Simulation summary

Q: What does r²SCAN give for Sc2In2GaN5 [C2/m]?
A: The density is 6.620 g/cm³, the mean distance to the nearest neighbour is 2.207 Å, the lattice constant a is 10.63 Å, the lattice constant b is 3.200 Å, the lattice constant c is 7.790 Å and the β of the conventional cell is 119.6 °.

Task: estimate the r²SCAN result for Hg2Au3 [I4/mmm].
Answer: density 17.22 g/cm³, mean distance to the nearest neighbour 2.959 Å, lattice constant a 3.049 Å and mean distance from the Hg site to its 12 nearest neighbours 3.017 Å

Task: estimate the r²SCAN result for ordered Si0.5Sn0.5O2 [P21/c].
Answer: density 5.960 g/cm³, mean distance to the nearest neighbour 1.818 Å, lattice constant a 5.269 Å, lattice constant b 4.537 Å, lattice constant c 5.284 Å and β of the conventional cell 111.6 °

Q: What does r²SCAN give for Ge2N2O [Cmc21]?
A: The density is 4.538 g/cm³, the mean distance to the nearest neighbour is 1.787 Å, the lattice constant a is 9.341 Å, the lattice constant b is 5.782 Å, the lattice constant c is 5.129 Å and the mean distance from the Ge site to its 4 nearest neighbours is 1.813 Å.
Experiment gives it a = 9.312, b = 5.755, c = 5.105 Å (diffraction, on the paper's own axes).